Fe4CoSn (P4/mmm, tetragonal) / r2SCAN meta-GGA / density: 8.55 g/cm³ / energy above competing phases: 204 meV/atom / cohesive energy: 4.33 eV/atom / states at Fermi level: 0.59 per eV per atom
Dion–Jacobson RbLaTa2O7 / HSE06 hybrid DFT / formation energy: -3.04 eV per atom
CuGeON (Pmc2_1, orthorhombic), (111) slab / r2SCAN meta-GGA (remark: may be polar) / surface energy: 1.32 J/m²
RbAuS (Cmcm), (100) surface / r2SCAN+rVV10 / ionization energy: 4.37 eV
Mg3HfIr4 (Im-3m, cubic) / r2SCAN meta-GGA / formation energy: -0.65 eV per atom
ZnSnNb2O8 (C2/c, monoclinic) / DD-RSH-CAM with spin-orbit coupling / theoretical band gap: 5.69 eV
NiVO4 (C2/m, monoclinic), temperature: 300 / Boltzmann equation in the hybrid HSE06 / mean width of the phonons, as a share of their frequency, at 300 K by the Boltzmann equation in HSE06: 1.50 % / share of the lattice thermal conductivity that is tunnelling between modes at 300 K by the Boltzmann equation in HSE06: 3.00 %
NaGeBO4 (I-4, tetragonal) / HSE06 hybrid DFT / theoretical band gap: 6.53 eV
Ag2Ga2TeS3 (C2, monoclinic) / r2SCAN's bands fitted to HSE06's (with spin-orbit coupling) / band gap of the bands used, in HSE06 with spin-orbit coupling: 1.87 eV
Nb5W3 (P4/mmm, tetragonal) / r2SCAN meta-GGA / volume: 17.1 Å³ per atom
YMg2Cr3S8 (R-3m), temperature: 300 / Boltzmann equation in PBEsol / mean width of the phonons, as a share of their frequency, at 300 K by the Boltzmann equation in PBEsol: 0.89 % / share of the lattice thermal conductivity that is tunnelling between modes at 300 K by the Boltzmann equation in PBEsol: 2.91 %
CuZn2InSe4 (I-42m, tetragonal) / a thermal average over PBEsol's bands (fitted to HSE06's) / electrons' conductivity mass on HSE06's bands: 0.125 mₑ
Nd2Co2In (Cmmm, orthorhombic) / r2SCAN meta-GGA (remark: 4f moments left out) / largest atomic moment: 1.61 μB / magnetisation: 0.00 T / size of the spin polarisation at Fermi level: 0.00 % / lead of parallel spins over the best other order: -35 meV per magnetic atom
SrIn2O4 (P21/c) / HSE06 hybrid DFT / theoretical band gap: 2.72 eV; vs expt.: SrIn2O4 (orthorhombic, Pnma): band gap 3.67 eV (powder, diffuse reflectance)
LiMnVF6 (P321, trigonal) / r2SCAN+U, with HSE06's ε∞ / highest vibration at Γ, with the longitudinal shift: 631 cm⁻¹
K2Au7Cd12 (P-6, hexagonal) / r2SCAN meta-GGA / shear modulus: 9 GPa / Young's modulus: 24 GPa
AgZn2BO4 (Pmn2_1, orthorhombic) / r2SCAN meta-GGA / shear modulus: 53 GPa / Young's modulus: 142 GPa
RbSn3As3 (Pnma) / HSE06 hybrid DFT / theoretical least direct gap: 1.19 eV
Ti3GeO8 (Cmmm, orthorhombic) / r2SCAN+U+rVV10 / formation energy: -2.94 eV per atom
C15 ZrFe2 (Fd-3m), (211) surface / r2SCAN meta-GGA / surface energy: 2.45 J/m²
Ba6AgO2 (C2/m, monoclinic), (201) slab / r2SCAN meta-GGA (remark: perhaps lowered by a distortion) / surface energy: 0.31 J/m²
Hf3SiC (Cmcm, orthorhombic) / r2SCAN+rVV10 / density: 11.74 g/cm³ / energy above competing phases: 41 meV/atom / cohesive energy: 7.41 eV/atom / states at Fermi level: 0.47 per eV per atom
AgCuCdSiTe4 (I-4, tetragonal) / phonons at Γ and the response to a field (r2SCAN) / static permittivity, as AMSET was given it: 12.0 / polar phonon's effective energy: 19 meV
BaSr3Ti4O12 (P4/mmm, tetragonal), (101) slab / r2SCAN meta-GGA / surface energy: 1.26 J/m²
As4Te3 (R-3m, rhombohedral) / r2SCAN+rVV10 / volume: 25.7 Å³ per atom
trirutile Fe2TeO6 / r2SCAN meta-GGA / bulk modulus: 200 GPa
K2ZrTe3 (P21/c) / strained cells' stresses (r2SCAN+rVV10) / longitudinal modulus, as AMSET was given it: 27 GPa
MgZn7O8 (P3m1), (21-30) surface / r2SCAN+rVV10 / surface energy: 1.40 J/m²
Sc2O3 (R-3c, rhombohedral) / AMSET without the carriers' screening of phonons (r2SCAN's bands fitted to HSE06's, with spin-orbit coupling) / mobility of holes at 600 K by AMSET: 1 cm²/(V s) / peak power factor with holes at 600 K by AMSET: 5.4 μW/(cm K²) / Seebeck coefficient with 10¹⁹ holes per cm³ at 600 K by AMSET: 643 μV/K / peak figure of merit with holes at 600 K for an assumed lattice: 0.31 / mobility of holes at 600 K by AMSET along the second-best axis: 1 cm²/(V s) / rate at which polar phonons scatter holes in the pure crystal at 600 K: 421.4 per ps
hexagonal InGaO3 (P63/mmc) / r2SCANh / electronic permittivity: 3.87 / lowest optical vibration at Γ: 88 cm⁻¹ / highest vibration at Γ, with the longitudinal shift: 688 cm⁻¹
LaPd8Cu4 (I4/mmm, tetragonal), (111) slab / r2SCAN meta-GGA / surface energy: 1.59 J/m²
Zn2Sn2SbAs3 (C2, monoclinic), (11-1) slab / r2SCAN+rVV10 / surface energy: 0.74 J/m²